First-principles data

## In₂TeP (Imma, orthorhombic), under 8 GPa pressure
r2SCAN+D3(BJ) results
electronic DOS in a window of about ±0.2 eV centered on the Fermi energy: 0.165 states/eV per atom

## CoPtNi₂ (Cmmm, orthorhombic)
PET-OMat-S (machine-learned potential) results
volume per atom: 12 A^3/atom

## A15 Cr₃Ge, [110] axis strained by -3%, remaining dimensions unchanged
GGA-PBEsol results
electronic DOS in a window of about ±0.2 eV centered on the Fermi energy: 0.717 states/eV per atom
E_strained − E_unstrained: 15.46 meV/atom
uniaxial stress (tension positive): -14.78 GPa

## cubic perovskite BiFeO₃
r²SCAN results
total magnetic moment per atom: 0.7 μB/atom
observed: BiFeO3 (perovskite): saturation moment per atom = 0.01 μB (in a saturating field, 5 K, weak ferromagnetism of canted antiferromagnet, epitaxial film, SQUID magnetometry)

## ZnCdGa₄O₈ (F4̄3m, cubic), -3% (001) biaxial strain
GGA-PBEsol results
theoretical density: 6.454 g/cc
average nearest-neighbor distance ⟨dNN⟩: 1.981 angstrom
shortest Zn–neighbor distance in the first coordination shell: 2.001 angstrom
distance from Zn to its farthest first-shell neighbor: 2.001 angstrom
strain component in the direction normal to (001): 4.013 %

## K2MgH4 (I4/mmm), +3.6% biaxial strain in the (001) plane
r²SCAN results
low-frequency dielectric constant: 9

## Ga3AlO6 (Cm), -2.4% biaxial strain in the (100) plane
GGA-PBE results
E_strained − E_unstrained: 9.868 meV/atom
direction-averaged in-plane stress σip (positive for tension): -6.136 GPa

## FeGa2Te4 (P-42m), +2% biaxial strain in the (001) plane
r²SCAN results
remark: not the ground state
theoretical bandgap: 0.0 eV

## Cd2HgS3 (P3m1)
DFT-LDA results
remark: doubtful: the gap is so narrow that the bands may be inverted
directionally averaged hole effective mass (harmonic mean): 0.081 m0

## Hf₃Al₃C₅ (P6₃/mmc, hexagonal)
r²SCAN results
cell length a: 3.319 angstrom
c: 27.39 angstrom
theoretical density: 8.600 g/cc
average nearest-neighbor distance ⟨dNN⟩: 2.126 angstrom
shortest C–neighbor distance in the first coordination shell: 1.916 angstrom
distance from C to its farthest first-shell neighbor: 2.350 angstrom

## SnSi₇ (P3m1, trigonal), fixed GeSi₇ cell
GFN1-xTB (tight binding) results
frequency of the lowest Γ-point optical mode (negative values denote imaginary frequencies): 37.54 cm^-1

## TaTi₃Si₄ (Pmmm, orthorhombic), +3% (001) biaxial strain
PET-MAD-S 1.6 (machine-learned potential) results
E_strained − E_unstrained: 16.74 meV/atom
direction-averaged in-plane stress σip (positive for tension): 5.917 GPa

## In₂Ga₂AsSb₃ (Pmm2, orthorhombic)
PET-OMat-S (machine-learned potential) results
formation energy from the elements: -0.1 eV per atom

## BiSbS₃, sheet, both in-plane lattice constants changed by +0.8%
r²SCAN results
remark: doubtful
ionisation energy: 6.4 eV

## ScVNbO6 (P-1)
PBE+U results
formation energy from the elements: -3.1 eV per atom

## LiMnPO₄ (I4̄, tetragonal)
SCAN results
remark: doubtful: it includes the strain energy of another functional's geometry
formation energy from the elements: -2.5 eV per atom

## PdSn₄ (Ccce, orthorhombic)
GGA-PBEsol results
theoretical density: 8.193 g/cc
average nearest-neighbor distance ⟨dNN⟩: 2.779 angstrom
cell length a: 6.428 angstrom
unit-cell parameter b: 11.44 angstrom
c: 6.410 angstrom
mean bond length between the Pd site and its 8 nearest neighbours: 2.788 angstrom
observed: a = 6.442, b = 11.445, c = 6.389 Å (on the paper's own axes)

## NiCu (Pm3̄m, cubic)
EAM (force field) results
volume per atom: 12 A^3/atom

## WTiSi₂ (Pmc2₁, orthorhombic)
GGA-PBEsol results
distance from Ti to its farthest first-shell neighbor: 2.599 angstrom

## V4Hf2C5 (R-3m)
PET-OMat-S (machine-learned potential) results
formation energy from the elements: -0.6 eV per atom

## Li2TaNbS6 (R-3), -1.5% uniaxial strain along [0001]
GGA-PBE results
electronic DOS in a window of about ±0.2 eV centered on the Fermi energy: 0.052 states/eV per atom

## InGaN₂ (R3̄m, rhombohedral), under 8 GPa pressure
optB88-vdW results
volume per atom: 11 A^3/atom

## BAs (P6₃/mmc, hexagonal)
DFT-LDA results
remark: doubtful
Voigt–Reuss–Hill shear modulus: 40.72 GPa
VRH-averaged elastic modulus E: 100.4 GPa
c11: 344.2 GPa
c12: 107.9 GPa
c13: -2.18 GPa
c33: 26.21 GPa
observed: BAs (cubic, F-43m): Young's modulus = 388 GPa (single crystal); BAs (zincblende, F-43m): shear modulus = 128 GPa (single crystal, averaged)

## rutile GeO₂ (P4₂/mnm, tetragonal)
GGA-PBEsol results
theoretical minimum direct band gap: 1.153 eV
observed: band gap = 4.6 eV (rutile, single crystal, spectroscopic ellipsometry)